First-principles data

orthorhombic BaO6SnSrTi (Pmmm, No. 47) / DFT (PBEsol) / ΔEf -2.77 eV atom⁻¹
L12 Fe3Pt (Pm-3m) / DFT-LDA / near-Fermi-level density of states (DOS, window half-width ≈ 0.2 eV) 1.388 states/eV per atom / spin polarization near the Fermi level -10.32 % / largest single-site spin moment (m_max) 2.370 Bohr magnetons [lab value: ordered moment = 2.7 μB (for Fe)]